Calculated properties

We ran PBEsol on NbV (Cmmm) (+1.5% shear strain between [100] and [001]) (remark: without LO-TO splitting) and found that its highest zone-center phonon is 228 cm-1.
When FeCoPtNi (Pmmm) is calculated with MACE-MPA-0 (machine-learned potential) (remark: without LO-TO splitting), the highest zone-center phonon is 227 cm-1.
We ran PBE+D3(BJ) on beta-GaS (P6<sub>3</sub>/mmc) (-2.25% biaxial strain in the (0001) plane) (remark: without LO-TO splitting) and found that its highest zone-center phonon is 374 cm-1. In experiments on unstrained GaS (layered hexagonal, P63/mmc), the highest zone-centre phonon is 359 cm⁻¹ (Raman spectroscopy).
We ran RPBE on a sheet of C (remark: without LO-TO splitting) and found that its highest zone-center phonon is 1567 cm-1.
We ran MACE-MPA-0 (machine-learned potential) on an ultrathin sheet of CoCl<sub>2</sub> (remark: without LO-TO splitting) and found that its highest zone-center phonon is 215 cm-1.
We ran GFN1-xTB (tight binding) on Ti<sub>2</sub>CN (P4/mmm) (+1.6% uniaxial strain along [100]) (remark: without LO-TO splitting) and found that its highest zone-center phonon is 513 cm-1.
When SiSn (P63mc) (+1% uniaxial strain along [1-100]) is calculated with PBE (remark: without LO-TO splitting), the highest zone-center phonon is 334 cm-1.
We ran PET-OMat-S (machine-learned potential) on zinc-blende GaP (+2% uniaxial strain along [110], other dimensions held) (remark: without LO-TO splitting) and found that its highest zone-center phonon is 341 cm-1. Experiment gives unstrained GaP (zinc blende, F-43m) a highest zone-centre phonon of 367.3 cm⁻¹ (300 K, Raman scattering).
We ran PBE on GeSi<sub>5</sub>C<sub>5</sub>Sn (R3) (-1% biaxial strain in the (0001) plane) (remark: without LO-TO splitting) and found that its highest zone-center phonon is 795 cm-1.
We ran PBE on rutile GeO2 (P42/mnm) (+0.75% uniaxial strain along [110]) (remark: without LO-TO splitting) and found that its highest zone-center phonon is 779 cm-1. When unstrained GeO2 (rutile-type, P42/mnm) is measured, the highest zone-centre phonon is 873 cm⁻¹ (300 K, micro-Raman spectroscopy).
We ran PBEsol on TiSiO4 (P2) (-1.5% uniaxial strain along [001]) (remark: without LO-TO splitting) and found that its highest zone-center phonon is 1106 cm-1.
We ran PBEsol on ordered AgGa<sub>0.5</sub>Al<sub>0.5</sub>S<sub>2</sub> (I-4) (+2.4% biaxial strain in the (001) plane, other dimensions held) (remark: without LO-TO splitting) and found that its highest zone-center phonon is 399 cm-1.
When Hg2Mn3O8 (C2/m) is calculated with CHGNet 0.3.0 (machine-learned potential) (remark: without LO-TO splitting), the highest zone-center phonon is 527 cm-1.
We ran LDA on B3 AlAs (at 3 GPa) (remark: without LO-TO splitting) and found that its highest zone-center phonon is 376 cm-1. When AlAs (zinc blende, F-43m) at ambient pressure is measured, the highest zone-centre phonon is 363 cm⁻¹ (Raman).
We ran LDA on PbTiO<sub>2</sub>Te (P4/mmm) (remark: without LO-TO splitting) and found that its highest zone-center phonon is 342 cm-1.
We ran PBEsol on TiO<sub>2</sub> (P4<sub>2</sub>/nmc) (on the lattice of HfO2) (remark: without LO-TO splitting) and found that its highest zone-center phonon is 577 cm-1. In experiments on unstrained TiO2 (rutile, P42/mnm), the highest zone-centre phonon is 826 cm⁻¹ (Raman).
We ran SevenNet-l3i5 (machine-learned potential) on Ag2TaNbO6 (R-3) (remark: without LO-TO splitting) and found that its highest zone-center phonon is 867 cm-1.
We ran rVV10 on MgAg<sub>2</sub> (Fd-3m) (on the lattice of MgCu2) (remark: without LO-TO splitting) and found that its highest zone-center phonon is 452 cm-1.
When Bi<sub>2</sub>RuFeO<sub>6</sub> (R3) is calculated with SevenNet-0 (machine-learned potential) (remark: without LO-TO splitting), the highest zone-center phonon is 508 cm-1.
When YLu3Ni4Sb4 (P-43m) (at 3 GPa) is calculated with PBEsol (remark: without LO-TO splitting), the highest zone-center phonon is 231 cm-1.
When ordered Sn<sub>0.5</sub>Ge<sub>0.5</sub>O<sub>2</sub> (Cmmm) (-3% biaxial strain in the (010) plane) is calculated with CHGNet 0.3.0 (machine-learned potential) (remark: without LO-TO splitting), the highest zone-center phonon is 756 cm-1.
We ran PBE on GaBP<sub>2</sub> (R3m) (-1% biaxial strain in the (0001) plane) (remark: without LO-TO splitting) and found that its highest zone-center phonon is 712 cm-1.
When ordered AlSb<sub>0.25</sub>As<sub>0.75</sub> (P-43m) is calculated with SCAN (remark: without LO-TO splitting), the highest zone-center phonon is 396 cm-1.
We ran r2SCAN on γ-CuBr (F-43m) (remark: without LO-TO splitting) and found that its highest zone-center phonon is 137 cm-1. In experiments on CuBr (F-43m), the highest zone-centre phonon is 135 cm⁻¹ (77 K, inelastic neutron scattering).
When Cs<sub>3</sub>PtO<sub>2</sub> (P4<sub>2</sub>/mnm) is calculated with MACE-MPA-0 (machine-learned potential) (remark: without LO-TO splitting), the highest zone-center phonon is 516 cm-1.
We ran PET-OMat-S (machine-learned potential) on MgPtO<sub>2</sub> (R-3m) (remark: without LO-TO splitting) and found that its highest zone-center phonon is 438 cm-1.
We ran PET-OMat-S (machine-learned potential) on LaHg2 (P6/mmm) (remark: without LO-TO splitting) and found that its highest zone-center phonon is 109 cm-1.
When Ti<sub>2</sub>PbSnO<sub>6</sub> (Pmm2) is calculated with SevenNet-l3i5 (machine-learned potential) (remark: without LO-TO splitting), the highest zone-center phonon is 653 cm-1.
When SiS2 (P21/c) (+1% biaxial strain in the (100) plane) is calculated with PET-OMAD-S+D3(BJ) (machine-learned potential) (remark: without LO-TO splitting), the highest zone-center phonon is 594 cm-1. When unstrained SiS2 (bulk chain structure of edge-sharing tetrahedra, Ibam) is measured, the highest zone-centre phonon is 630 cm⁻¹ (Raman).
We ran rigid-ion Morse (force field) on MgTiO3 (C2/m) (remark: doubtful: it relaxed to a cell whose proportions differ from the given one's by over 8%; without LO-TO splitting) and found that its highest zone-center phonon is 815 cm-1. Measurements on MgTiO3 (R-3) find a highest zone-centre phonon of 714 cm⁻¹ (powder, 293 K, Raman spectroscopy).
We ran PBE+D3(BJ) on ZrS<sub>2</sub> (P-3m1) (remark: without LO-TO splitting) and found that its highest zone-center phonon is 324 cm-1. When it is measured, the highest zone-centre phonon is 334 cm⁻¹ (1T trigonal, 300 K, micro-Raman spectroscopy).
We ran PBE on CdZnO2 (P3m1) (+2% biaxial strain in the (0001) plane) (remark: without LO-TO splitting) and found that its highest zone-center phonon is 492 cm-1.